DFT results

| Formula | Space group | Case | lab value | Theory | Remark | Result |
|---|---|---|---|---|---|---|
| cubic GaSb | - | - | band gap = 0.72 eV (cubic, 300 K) | hybrid DFT (HSE06) | - | theoretical band-gap energy 0.80 eV |
| Al3B2Ga2Sb7 | #160 | - | - | PET-OMat-S (machine-learned potential) | - | C44 27.68 GPa; VRH Poisson's ratio 0.259; Vickers hardness (empirical model) 4.633 GPa; polycrystalline longitudinal elastic wave velocity vl 4.410 km/s; transverse wave speed cT in a polycrystalline solid 2.515 km/s; Debye temperature derived from elastic moduli 278.2 K |
| Al2PtTi | #123 | using the TiNiAl2 cell parameters | - | DFT (r2SCAN) | - | density of states within about 0.2 eV of the Fermi energy 0.304 states/eV per atom; average Fermi velocity 4.550 10⁵ m/s; polarization-averaged intraband plasma energy 3.913 eV; Drude plasma frequency for light polarized in the basal plane 3.663 eV; Drude ħω_p (c-axis component) 4.372 eV; mean ρ0 × λ over crystal directions 18.16 10⁻¹⁶ Ω m² |
| Br4I2K2LiSc | #87 | +0.75% isotropic strain within the (110) plane | - | DFT (r2SCAN) | - | lowest zone-center optical phonon frequency (negative if imaginary) 12.69 cm⁻¹; mean high-frequency relative permittivity 3.445; orientationally averaged refractive index in the long-wavelength limit 1.856 |
| AuCa2Pt3 | #166 | - | - | PET-OMat-S (machine-learned potential) | - | modulus of rigidity (Hill average) 45.80 GPa; E_Hill 121.1 GPa; C11 185.9 GPa; C12 80.83 GPa; C13 75.42 GPa; C33 182.4 GPa |
| AlAs3BGaInN | #1 | - | - | PET-MAD-S 1.6 (machine-learned potential) | - | bulk modulus 93 GPa |
| CaCuNiSi2 | #119 | - | - | hybrid DFT (HSE06) | - | volume 15.7 A^3/atom |
| BaPdInAl2 | I4mm | - | - | hybrid DFT (HSE06) | - | density of states within about 0.2 eV of the Fermi energy 0.412 states/eV per atom |
| LiAgAl2TeSe3 | Cm | - | - | DFT (r2SCAN) | - | highest zone-center phonon frequency of the computed cell 398.1 cm⁻¹; ΔH_mix relative to LiAgAl2Se4 (I-42m) and LiAgAl2Te4 (I-42m) 9.943 meV per atom |
| L12 Pt3Ti | - | +1% uniaxial deformation along [111] | - | hybrid DFT (HSE06) | - | theoretical band-gap energy 0.00 eV |
| Cd3SSeTe | #156 | - | - | PET-OMat-S (machine-learned potential) | - | E_f -0.55 eV/atom |
| BiSb3Se4Te2 | #6 | - | - | PET-OMat-S+D3(BJ) (machine-learned potential) | - | volume 28.7 A^3/atom |
| C4TaWZr2 | #10 | using the TaWV2C4 cell parameters | - | hybrid DFT (HSE06) | - | theoretical band-gap energy 0.00 eV |
| C5H3ClN2O2 | #1 | pressure: 4 GPa | C5H3ClN2O2 (P1) at ambient pressure: volume = 11.50 Å³/atom (100 K, diffraction) | vdW-DF3-opt1 | - | volume 9.4 A^3/atom |
| AuCdCs2I | #129 | - | - | hybrid DFT (HSE06) | without LO-TO splitting | highest-frequency Γ mode without LO–TO splitting 120 cm⁻¹ |
| Bi5Ga2In3 | #160 | using the In3Ga2Sb5 cell parameters | - | PET-OMAD-S (machine-learned potential) | without LO-TO splitting | highest-frequency Γ mode without LO–TO splitting 191 cm⁻¹ |